{"formula": "chalcopyrite BeSiAs2", "xc": "DFT (r2SCAN)", "C44 [GPa]": 77.35, "ν_VRH": 0.200, "polycrystalline longitudinal elastic wave velocity vl [km s⁻¹]": 6.440, "transverse wave speed cT in a polycrystalline solid [km s⁻¹]": 3.944, "Debye temperature from elastic constants [K]": 485.6}
{"formula": "InGaSeTe", "sg": "R3m, no. 160", "xc": "SevenNet-0+D3(BJ) (machine-learned potential)", "formation enthalpy [eV per atom]": -0.36}
{"formula": "WN2", "sg": "P-6m2", "case": "(11-20) surface, 7.2 Å film", "xc": "DFT-PBE", "work function φ [eV]": 3.45}
{"formula": "Mo6PtAl", "sg": "Pm-3, no. 200", "xc": "DFT-PBE", "length of lattice vector a [Å]": 4.990}
{"formula": "ordered GeS0.5Se0.5", "sg": "Pmc21, no. 26", "case": "2D sheet, 1 layer", "xc": "r²SCAN+rVV10", "theoretical band-gap energy [eV]": 1.50, "measured": "bulk GeS0.5Se0.5 (alloy, Pnma): band gap 1.38 eV (polarised absorption and photoreflectance)"}
{"formula": "GaTaO4", "sg": "I-4m2", "xc": "DFT-PBEsol", "length of lattice vector a [Å]": 3.820, "unit-cell parameter c [Å]": 10.02, "ρ_calc [g cm⁻³]": 7.149, "average nearest-neighbor distance [Å]": 1.965, "average distance from Ta to its 6 nearest neighbors [Å]": 1.972}
{"formula": "Hf4Co7Ge6", "sg": "Im-3m, no. 229", "case": "point defect V_{Co}⁰ (4-fold site), 34-atom cell, from the pure elements", "xc": "DFT (r2SCAN)", "E_form [eV]": 1.51}
{"formula": "2H-ZnSe", "case": "point defect As_{Se}, 12.5% As", "xc": "DFT-PBEsol", "length of lattice vector a [Å]": 3.951, "unit-cell parameter c [Å]": 6.592, "average nearest-neighbor distance at the 4-coordinate dopant site [Å]": 2.396, "atomic volume change ΔΩ/Ω0 [%]": -0.403}
{"formula": "L21 Ni2MnSn", "xc": "CHGNet 0.3.0 (machine-learned potential)", "volume [Å3/atom]": 13.7, "measured": "volume 13.91 Å³/atom (diffraction)"}
{"formula": "K2ZrF6", "sg": "C2/c, no. 15", "xc": "DFT (r2SCAN)", "remark": "doubtful: it includes the strain energy of another functional's geometry", "formation enthalpy [eV per atom]": -3.71}
{"formula": "ordered Al0.75In0.25N", "sg": "Pmmm, no. 47", "xc": "DFT (r2SCAN)", "volume [Å3/atom]": 9.5}
{"formula": "TaMoS2Te2", "sg": "P-6m2, no. 187", "case": "point defect As_{S}, 1 in 8", "xc": "DFT (LDA)", "N(E) within ~0.4 eV of EF [states/eV per atom]": 0.506}
{"formula": "Ba2ZrPbO6", "sg": "I4/m, no. 87", "xc": "r²SCAN+rVV10", "B0 [GPa]": 146}
{"formula": "Fe4Mn2CoPt", "sg": "P4/mmm, no. 123", "xc": "DFT (r2SCAN)", "formation enthalpy [eV per atom]": -0.07}
{"formula": "ZnSiO3", "sg": "Imm2, no. 44", "case": "point defect Zn_{Si}⁰ (site 2 of 2), 30-atom cell, from the pure elements", "xc": "AM05", "remark": "doubtful: it includes the strain energy of another functional's geometry", "E_form [eV]": 7.09}
{"formula": "Li2TaO2", "sg": "P-3m1, no. 164", "xc": "DFT-PBEsol", "length of lattice vector a [Å]": 2.925, "unit-cell parameter c [Å]": 6.049, "ρ_calc [g cm⁻³]": 8.403, "average nearest-neighbor distance [Å]": 1.905, "average distance from Ta to its 6 nearest neighbors [Å]": 2.304}
{"formula": "NbMoS4", "sg": "Cm", "xc": "PBE+D3(BJ)", "formation enthalpy [eV per atom]": -1.08}
{"formula": "W3MoSe5STe2", "sg": "Pm, no. 6", "xc": "r²SCAN+D3(BJ)", "ρ_calc [g cm⁻³]": 8.547, "average nearest-neighbor distance [Å]": 2.528, "length of lattice vector a [Å]": 5.779, "lattice parameter b [Å]": 3.343, "unit-cell parameter c [Å]": 13.37, "conventional unit cell angle β [°]": 90.83}
{"formula": "TiTaSiGe", "sg": "Pmm2, no. 25", "xc": "DFT (r2SCAN)", "N(E) within ~0.4 eV of EF [states/eV per atom]": 0.452}
{"formula": "ordered TaSe1.25S0.75", "case": "2D sheet", "xc": "DFT-PBEsol", "N(E) within ~0.4 eV of EF [states/eV per atom]": 0.586}
{"formula": "Mg2SeS", "sg": "P4/mmm", "xc": "WC", "remark": "doubtful: it includes the strain energy of another functional's geometry", "energy relative to the composition-weighted average of MgS and MgSe in their Fm-3m forms [meV atom⁻¹]": 21.55}
{"formula": "InS", "sg": "C2/m", "case": "sheet, 5 layers", "xc": "PBE+D3(BJ)", "cleavage energy [J m-2]": 0.59}
{"formula": "B1 LaSe", "case": "point defect P_{Se}, 1 in 16", "xc": "DFT (LDA)", "N(E) within ~0.4 eV of EF [states/eV per atom]": 0.564}
{"formula": "ordered In0.25Ga0.75Te", "sg": "P3m1, no. 156", "case": "point defect Pb_{Ga} (site 1 of 3), 1 in 12", "xc": "rev-vdW-DF2", "remark": "doubtful: the moment doesn't fit the electron count, so bands are partly filled on this k-mesh", "total magnetic moment per cell [Bohr magnetons]": 0.762, "highest spin magnetic moment among all atomic sites [Bohr magnetons]": 0.080}
{"formula": "corundum-type In2O3", "sg": "R-3c", "case": "(0001) surface, 7.2 Å film", "xc": "DFT-PBE", "theoretical minimum direct band gap [eV]": 1.671, "measured": "bulk In2O3 (cubic bixbyite, Ia-3): band gap 2.9 eV"}
{"formula": "AgCdVO4", "sg": "Pnma", "case": "Cu substituting for Ag, 1 in 4", "xc": "DFT (r2SCAN)", "remark": "doubtful: it includes the strain energy of another functional's geometry", "substitution energy [eV]": 0.09}
{"formula": "tetragonal zircon BiVO4", "sg": "I41/amd", "case": "(110) surface, 5.2 Å film", "xc": "hybrid DFT (HSE06)", "ionisation energy [eV]": 8.82}
{"formula": "InAl4N5", "sg": "R-3m", "case": "neutral N interstitial, 40-atom cell", "xc": "DFT-PBE", "total magnetic moment per cell [Bohr magnetons]": 1, "highest spin magnetic moment among all atomic sites [Bohr magnetons]": 0.259}
{"formula": "Al3PAs2", "sg": "I-4m2", "xc": "rSCAN", "theoretical largest eigenvalue gap in the neighborhood of the Fermi level [eV]": 1.788, "theoretical highest occupied to lowest unoccupied eigenvalue gap [eV]": 1.788}
{"formula": "hcp Cu", "case": "(0001) slab, 10.3 Å film", "xc": "DFT-PBE", "remark": "doubtful: it includes the strain energy of another functional's geometry", "surface energy per unit area [J m-2]": 1.32, "measured": "Cu (Fm-3m): mean surface energy 1.67 J/m² (near melting point)"}
{"formula": "BaNi2As2", "sg": "C2/m, no. 12", "xc": "optB88-vdW", "N(E) within ~0.2 eV of EF [states/eV per atom]": 0.706}
{"formula": "4H-SnSe2", "sg": "P63mc", "case": "Bi substituting for Sn, under -3% of biaxial strain in the (0001) plane, 1 in 8", "xc": "PBE+D3(BJ)", "length of lattice vector a [Å]": 3.724, "unit-cell parameter c [Å]": 12.34, "average nearest-neighbor distance at the 6-coordinate dopant site [Å]": 2.810, "atomic volume change ΔΩ/Ω0 [%]": 0.019}